| Compound | Symmetry | Functional | Volume [Å³/atom] | observed |
|---|---|---|---|---|
| KZnSb | P-6m2 | PET-OMat-S (machine-learned potential) | 32.6 | KZnSb (P63/mmc): volume = 31.24 Å³/atom (diffraction) |
| Cu3Ge | Pm-3m | r2SCAN | 12.4 | - |
| Sc2ZrAl5 | I4/mmm | r2SCAN | 18.1 | - |
| Zr2PdGa | P4/mmm | PBEsol | 17.8 | - |
| MgLaCu2Ga2 | P-3m1 | PBEsol | 18.4 | - |
| LaScIn | P4/nmm | r2SCAN | 30.1 | - |
| PtSi2 | Fm-3m | MACE-MPA-0 (machine-learned potential) | 16.4 | - |
| Hf5ZrRuS | P1 | PET-OMat-S (machine-learned potential) | 20.5 | - |